{"formula": "FeCoNi2B2", "sg": "Fmm2, no. 42", "case": "+1.2% uniaxial strain along [010]", "xc": "RPBE", "DOS near E_F (about ±0.2 eV) [states/eV per atom]": 0.851, "spin polarization near the Fermi level [%]": -37.30, "largest local spin magnetic moment μ_spin [μB]": 2.058}
{"formula": "LiCrF5", "sg": "P2_1/c, no. 14", "xc": "PBE+U", "a-axis lattice constant [Å]": 7.504, "lattice constant b [Å]": 7.654, "length of lattice vector c [Å]": 7.848, "cell angle beta (conventional cell) [deg]": 118.7}
{"formula": "LaTiSc2O6", "sg": "P-3m1, no. 164", "xc": "SevenNet-0 (machine-learned potential)", "elastic constant C44 [GPa]": 61.97, "Poisson's ratio from the Hill-averaged bulk and shear moduli": 0.379, "longitudinal wave velocity of the polycrystalline aggregate [km/s]": 6.447, "aggregate shear-wave velocity V_S [km/s]": 2.849, "Debye temperature from elastic constants [K]": 401.8}
{"formula": "cristobalite-type boron orthophosphate", "sg": "I-4, no. 82", "xc": "DFT (PBE)", "a-axis lattice constant [Å]": 4.440, "length of lattice vector c [Å]": 6.711, "density ρ [g/cm3]": 2.656, "average nearest-neighbor distance [Å]": 1.485, "distance from oxygen to the closest atom in its first coordination shell [Å]": 1.473, "d_max from O to its first coordination shell [Å]": 1.543, "lab value": "a = 4.338, c = 6.651 Å (tetragonal, ordered low-cristobalite superstructure, 293 K, powder X-ray diffraction with LaB6 standard), density = 2.804 g/cm³ (tetragonal, X-ray density, grown by chemical transport)"}
{"formula": "spiroffite (Mn2Te3O8)", "xc": "PBE+U", "net magnetization [μ_B/atom]": 0.00}
{"formula": "NaAgCl2", "sg": "R-3m, no. 166", "xc": "PET-OMat-S (machine-learned potential)", "K_0 [GPa]": 32}
{"formula": "wolframite-type MgWO4", "sg": "P2/c", "case": "-0.8% biaxial strain in the (100) plane", "xc": "DFT (PBEsol)", "static ε_r": 13.3, "lab value": "unstrained MgWO4 (P2/c): static permittivity = 18 (298 K, eps11 component, 5-500 kHz)"}
{"formula": "ordered Hf0.5Zr0.5O2", "sg": "I-4m2, no. 119", "xc": "DFT-LDA", "minimum optical phonon frequency ω_min at the Γ point (imaginary modes negative) [cm^-1]": 125.7, "average high-frequency dielectric constant": 4.320, "directionally averaged long-wavelength refractive index": 2.078, "birefringence (n_e − n_o)": -0.036}
{"formula": "In4Ga3BN8", "sg": "Pm, no. 6", "xc": "DFT-LDA", "directional harmonic mean hole mass ⟨1/m_h*⟩⁻¹ [m_0]": 0.159}
{"formula": "RbTlSnF6", "sg": "P3m1, no. 156", "xc": "DFT (PBEsol)", "remark": "doubtful", "directional harmonic mean hole mass ⟨1/m_h*⟩⁻¹ [m_0]": 1.780}
{"formula": "TiVCSi", "sg": "R3m, no. 160", "xc": "MACE-MPA-0 (machine-learned potential)", "elastic constant C44 [GPa]": 65.88, "Poisson's ratio from the Hill-averaged bulk and shear moduli": 0.314, "longitudinal wave velocity of the polycrystalline aggregate [km/s]": 7.519, "aggregate shear-wave velocity V_S [km/s]": 3.918, "Debye temperature from elastic constants [K]": 563.9}
{"formula": "WSTe", "sg": "P-6m2, no. 187", "xc": "PBE+D3(BJ)", "density ρ [g/cm3]": 9.299, "average nearest-neighbor distance [Å]": 2.570, "a-axis lattice constant [Å]": 3.308, "length of lattice vector c [Å]": 12.95, "mean distance between the tungsten site and the 6 closest atoms [Å]": 2.570}
{"formula": "ScIn2AlO6", "sg": "R3, no. 146", "xc": "r2SCAN meta-GGA", "remark": "doubtful", "directional harmonic mean hole mass ⟨1/m_h*⟩⁻¹ [m_0]": 2.293}
{"formula": "C14 TaCr2", "xc": "DFT (PBE)", "DOS near E_F (about ±0.4 eV) [states/eV per atom]": 0.949}
{"formula": "ordered AlP0.5As0.5", "sg": "R3m, no. 160", "case": "+1.5% uniaxial strain along [11-20]", "xc": "SevenNet-l3i5+D3(BJ) (machine-learned potential)", "minimum optical phonon frequency ω_min at the Γ point (imaginary modes negative) [cm^-1]": 86.00}
{"formula": "ordered InP0.2As0.8", "sg": "R3m, no. 160", "xc": "SevenNet-0+D3(BJ) (machine-learned potential)", "volume per atom [A^3/atom]": 27.8}
{"formula": "TiSi", "sg": "F-43m", "case": "at 12 GPa", "xc": "DFT (PBE)", "volume per atom [A^3/atom]": 20.9}
{"formula": "Ni2PI", "sg": "Cm", "case": "+3.6% biaxial strain in the (001) plane, other dimensions held", "xc": "PET-MAD-S 1.6 (machine-learned potential)", "strain energy E_s [meV atom⁻¹]": 34.05, "average in-plane stress (σ_xx + σ_yy)/2 (tensile > 0) [GPa]": 7.962}
{"formula": "Ca2Mg4AsBi3", "sg": "Cm, no. 8", "case": "-1.2% uniaxial strain along [001]", "xc": "SCAN", "directional harmonic mean hole mass ⟨1/m_h*⟩⁻¹ [m_0]": 0.152}
{"formula": "GeSi9", "sg": "R3m", "case": "+3% biaxial strain in the (0001) plane", "xc": "DFT-LDA", "average in-plane stress (σ_xx + σ_yy)/2 (tensile > 0) [GPa]": 5.899}
{"formula": "Mg3Zn2Cd3Se8", "sg": "Pm, no. 6", "case": "on the lattice of Mg3Zn2Cd3S8", "xc": "HSE06@PBE", "calculated direct band gap [eV]": 1.968}
{"formula": "La2FeGaO6", "sg": "R-3, no. 148", "case": "on the lattice of La2FeAlO6", "xc": "r2SCANh", "largest local spin magnetic moment μ_spin [μB]": 3.987}
{"formula": "rock-salt germanium(II) selenide", "xc": "DFT (PBE)", "polycrystalline shear modulus in the Voigt-Reuss-Hill approximation [GPa]": 43.86, "Hill-averaged Young's modulus [GPa]": 104.8, "elastic constant C11 [GPa]": 157.3, "elastic constant C12 [GPa]": 7.31, "elastic constant C44 [GPa]": 30.16}
{"formula": "ZrAuSiAs", "sg": "P4/nmm", "xc": "SevenNet-l3i5 (machine-learned potential)", "remark": "without LO-TO splitting", "highest phonon wavenumber at q = 0 (without LO–TO splitting) [cm^-1]": 298}
{"formula": "ordered Mg0.5Zn0.5O", "sg": "C2/m, no. 12", "case": "+2% uniaxial strain along [010]", "xc": "PBE0", "calculated band-gap energy [eV]": 4.48, "lab value": "Mg0.5Zn0.5O (alloy): band gap = 4.5 eV (film)"}
{"formula": "MgCd3Zn2O6", "sg": "P3m1, no. 156", "case": "P3m1 order with 0% unlike pairs", "xc": "DFT (PBE)", "formation energy per atom [eV per atom]": -1.38}
{"formula": "ordered Ge0.25Si0.75O2", "sg": "P321, no. 150", "case": "P321 order with 12% unlike pairs", "xc": "HSE06@PBE", "calculated band-gap energy [eV]": 5.82}
{"formula": "lithium zirconium nitride", "sg": "P-3m1, no. 164", "case": "-1.5% uniaxial strain along [11-20]", "xc": "DFT (PBEsol)", "mean lateral strain ε_lat [%]": 0.307}
{"formula": "ordered Sn0.2Si0.8C", "sg": "Imm2, no. 44", "case": "-1.5% biaxial strain in the (001) plane", "xc": "DFT (PBE)", "a-axis lattice constant [Å]": 3.136, "lattice constant b [Å]": 15.76, "length of lattice vector c [Å]": 4.562, "density ρ [g/cm3]": 4.288, "average nearest-neighbor distance [Å]": 1.903, "distance from tin to the closest atom in its first coordination shell [Å]": 2.113}
{"formula": "rock-salt cadmium(II) telluride", "sg": "Fm-3m, no. 225", "xc": "r2SCAN meta-GGA", "volume per atom [A^3/atom]": 28.2, "lab value": "CdTe (F-43m): volume = 34.01 Å³/atom (diffraction)"}
{"formula": "ordered Mg0.75Cd0.25O", "sg": "Pm-3m, no. 221", "case": "+1% biaxial strain in the (001) plane", "xc": "HSE06@PBE", "calculated band-gap energy [eV]": 2.55}
{"formula": "CdI2", "case": "sheet", "xc": "MACE-MPA-0 (machine-learned potential)", "minimum optical phonon frequency ω_min at the Γ point (imaginary modes negative) [cm^-1]": 44.03}